FeZn2 (Cmcm), (001) surface, thickness t = 4.2 Å
functional: r2SCAN meta-GGA
spin polarisation near the Fermi level: -38.11 %
largest spin moment on one atom: 3.072 μB

HfMnPd14 (P4/mmm), neutral Hf-on-Pd antisite (site 2 of 5), 32-atom cell
functional: optB88-vdW
spin polarisation near the Fermi level: -0.87 %
net spin moment of the cell: 8.461 μB
largest spin moment on one atom: 3.924 μB

Ba2CuZn (P6_3/mmc), substitutional Fe on the Cu site (FeCu), substitution level 1/8
functional: HSE06 hybrid DFT
remark: doubtful
spin polarisation near the Fermi level: -1.16 %
net spin moment of the cell: 2.868 μB

DyNi2P2 (I4/mmm)
functional: DFT (PBEsol)
spin polarisation near the Fermi level: -73.89 %
largest spin moment on one atom: 4.714 μB

MnFe2Co3 (P4/mmm), (110) surface, 8.0 Å film
functional: DFT (PBEsol)
remark: doubtful
spin polarisation near the Fermi level: -11.06 %

FeAuZn (P4/nmm), (101) surface, thickness t = 11.3 Å
functional: HSE06 hybrid DFT
remark: doubtful
spin polarisation near the Fermi level: -24.21 %

EuCd2Sb2 (P-3m1), (0001) surface, thickness t = 22.3 Å
functional: r2SCAN meta-GGA
spin polarisation near the Fermi level: 96.48 %
largest spin moment on one atom: 6.576 μB

Gd4PdGa12 (Im-3m), substitutional Si on the Ga site (SiGa) (9-fold site), substitution level 1/24
functional: DFT (PBEsol)
remark: doubtful
spin polarisation near the Fermi level: -37.28 %
net spin moment of the cell: 55.2 μB

HfMnIr2 (Fm-3m)
functional: vdW-DF2
spin polarisation near the Fermi level: -23.25 %
largest spin moment on one atom: 3.729 μB

NiCu (C2/m)
functional: DFT (PBEsol)
remark: doubtful
spin polarisation near the Fermi level: -40.42 %

MnAu2Ag6 (C2/m)
functional: r2SCAN meta-GGA
remark: doubtful
spin polarisation near the Fermi level: -14.54 %

Mo3VS3Se5 (P3m1), substitutional Sb on the Se site (Sb_Se) (site 4 of 5), substitution level 1/15
functional: r2SCAN meta-GGA
remark: doubtful: the cells may be in different spin or electronic states, so their differences needn't come from the stated change
spin polarisation near the Fermi level: -18.87 %
net spin moment of the cell: 3.768 μB

RhNi3 (Pm-3m), (111) surface, thickness t = 8.2 Å
functional: r2SCAN+rVV10
spin polarisation near the Fermi level: -78.90 %
largest spin moment on one atom: 1.001 μB

Hf2VSe6 (R-3)
functional: r2SCAN+D3(BJ)
spin polarisation near the Fermi level: 71.03 %
largest spin moment on one atom: 1.544 μB

MgY2MnB (P4/mmm)
functional: HSE06 hybrid DFT
spin polarisation near the Fermi level: 11.18 %
shear modulus (Hill average): 51.44 GPa
Young's modulus (Hill average): 120.9 GPa
elastic constant C11: 157.4 GPa
elastic constant C12: 10.31 GPa
elastic constant C13: 20.37 GPa

Cu3Au-type Ni3Sn, substitutional Cr on the Sn site (CrSn), substitution level 1/8
functional: DFT (PBEsol)
remark: doubtful
spin polarisation near the Fermi level: 13.74 %
net spin moment of the cell: 1.106 μB

FeCoAs4 (P2/m), Ge substituting for As (next to 1 As, 2 Co and 1 Fe), 1 in 16
functional: DFT (PBEsol)
spin polarisation near the Fermi level: -7.80 %
net spin moment of the cell: 0.568 μB
largest spin moment on one atom: 0.200 μB

Hf4FeZn3 (P4/mmm), neutral Fe-on-Hf antisite (8-fold site), 32-atom cell
functional: DFT (PBEsol)
spin polarisation near the Fermi level: 9.13 %

Fe5PtPdNi3 (Amm2), (010) surface, thickness t = 3.6 Å
functional: BLYP
remark: doubtful
spin polarisation near the Fermi level: -59.20 %

TaVMn (Imma), neutral vanadium on the Ta site, simulation box of 36 atoms
functional: r2SCAN meta-GGA
remark: doubtful
spin polarisation near the Fermi level: 21.62 %
net spin moment of the cell: 9.47 μB
largest spin moment on one atom: 1.782 μB

Ba3Fe2SnO9 (P4/mmm), substitutional Zn on the Fe site (ZnFe), substitution level 1/4
functional: r2SCAN meta-GGA
remark: doubtful
spin polarisation near the Fermi level: -12.26 %

Sr3Co2O4Cl2 (I4/mmm), (101) surface, thickness t = 11.4 Å
functional: r2SCAN+rVV10
spin polarisation near the Fermi level: -74.36 %
largest spin moment on one atom: 2.440 μB

Co2Ni (I4_1/amd), (001) surface, thickness t = 10.3 Å
functional: HSE06 hybrid DFT
remark: doubtful
spin polarisation near the Fermi level: -9.03 %

UPtGa5 (P4/mmm)
functional: MS-B86bl
remark: not the ground state; doubtful
spin polarisation near the Fermi level: 42.39 %
largest spin moment on one atom: 0.894 μB
experimental value: ordered moment = 0.24 μB (for U, neutron diffraction)

Mn3Co3Si2 (R3m), (11-20) surface, thickness t = 3.9 Å
functional: HSE06 hybrid DFT
remark: doubtful
spin polarisation near the Fermi level: 23.28 %

Hf2Au3Cu, (110) film, about 7 Å thick, with Hg for the outermost Au
functional: BEEF-vdW
remark: doubtful: the run may have ended in a false, metastable or unconverged electronic or spin state
spin polarisation near the Fermi level: 7.32 %
largest spin moment on one atom: 0.208 μB

CaCu5-type LaNi5, substitutional Zn on the Ni site (ZnNi) (6-fold site), 3.33% Zn-doped
functional: DFT (PBEsol)
spin polarisation near the Fermi level: -20.66 %
net spin moment of the cell: 6.025 μB
largest spin moment on one atom: 0.265 μB

ZrCoPt2 (I4/mmm), (100) surface, thickness t = 3.9 Å
functional: r2SCAN meta-GGA
remark: doubtful
spin polarisation near the Fermi level: -37.27 %

cubic perovskite BaFeO3
functional: r2SCAN meta-GGA
remark: doubtful
spin polarisation near the Fermi level: 36.80 %

MnAu2Zn (Fm-3m), (110) surface, 8.9 Å film
functional: HSE06 hybrid DFT
remark: doubtful
spin polarisation near the Fermi level: -3.96 %

Sc5RhIn4 (P4/mmm), (101) surface, thickness t = 12.5 Å
functional: MGGAC
remark: doubtful
spin polarisation near the Fermi level: 14.46 %

Co2CuAg4Al (P4mm)
functional: BEEF-vdW
remark: doubtful
spin polarisation near the Fermi level: -34.19 %